1. Gd2O2Se in P-3m1: GGA-PBE volume 18.3 Å³/atom; vs observed: volume = 17.81 Å³/atom (diffraction)
2. CoPtNi2Si4 in Pm, +2% biaxial strain in the (001) plane: SevenNet-l3i5 (machine-learned potential) volume 13.0 Å³/atom
3. IrRuTi<sub>2</sub>O<sub>8</sub> in Cmm2, -3% uniaxial deformation along [010]: SevenNet-0 (machine-learned potential) volume 10.8 Å³/atom
4. MoTa<sub>3</sub> in P4/mmm: PET-OMAD-S (machine-learned potential) volume 17.0 Å³/atom
5. trigonal Zn3SSeTe in P3m1: r²SCAN volume 23.5 Å³/atom
6. ordered GeS<sub>0.4</sub>Se<sub>0.6</sub> in Immm, pressurized to 0.5 GPa: GGA-PBEsol volume 20.3 Å³/atom
7. SnNiRhMn in F-43m: GGA-PBEsol volume 14.3 Å³/atom
8. Pd4SiGe3 in I4mm: MACE-MPA-0 (machine-learned potential) volume 15.5 Å³/atom
9. Ni<sub>3</sub>Mn<sub>4</sub>LiO<sub>12</sub> in R-3: PBE+U volume 9.7 Å³/atom
10. ordered Mg<sub>0.75</sub>Zn<sub>0.25</sub>O in R3m, ε<sub>biax</sub> = -1% in the (0001) plane: GGA-PBE volume 9.7 Å³/atom
11. YLa<sub>3</sub>O<sub>6</sub> in Cm, ε<sub>biax</sub> = +1% in the (001) plane: GGA-PBEsol volume 15.5 Å³/atom
12. Hf<sub>3</sub>SiO<sub>8</sub> in Cmmm: GGA-PBE volume 11.3 Å³/atom
13. TiNiLa<sub>2</sub>O<sub>6</sub> in P4/mmm: GGA-PBEsol volume 11.5 Å³/atom
14. wurtzite CdTe in P63mc: PBE+D4 volume 34.6 Å³/atom; vs observed: CdTe (F-43m): volume = 34.01 Å³/atom (diffraction)
15. Fe2SnSi in P-6m2: MACE-MPA-0 (machine-learned potential) volume 15.5 Å³/atom
16. AlCuAg in P3m1: GGA-PBE volume 15.3 Å³/atom
17. ordered Ge<sub>0.5</sub>Si<sub>0.5</sub>O<sub>2</sub> in C2, ε<sub>biax</sub> = -3% in the (001) plane: PET-MAD-S 1.6 (machine-learned potential) volume 14.6 Å³/atom
18. diamond-cubic Si in Fd-3m, pressurized to 8 GPa: GGA-PBEsol volume 18.7 Å³/atom; vs observed: Si (Fd-3m) at ambient pressure: volume = 20.02 Å³/atom (diffraction)
19. Ir<sub>3</sub>LaGeSi in P6/mmm, ε<sub>biax</sub> = -4.5% in the (0001) plane: GGA-PBEsol volume 16.0 Å³/atom
20. Co<sub>8</sub>NbAl<sub>2</sub>W in P3m1: PET-OMat-S (machine-learned potential) volume 12.0 Å³/atom
21. RuNi in Pm-3m: GGA-PBE volume 12.4 Å³/atom
22. ordered Al<sub>0.5</sub>Ga<sub>0.5</sub>P in P-4m2, -2.25% uniaxial deformation along [110]: GGA-PBE volume 20.7 Å³/atom
23. Ti6GaSb in P-6m2, at 7.5 GPa: r²SCAN volume 16.1 Å³/atom
24. LiBiTi2O6 in P4/mmm: SevenNet-l3i5 (machine-learned potential) volume 11.7 Å³/atom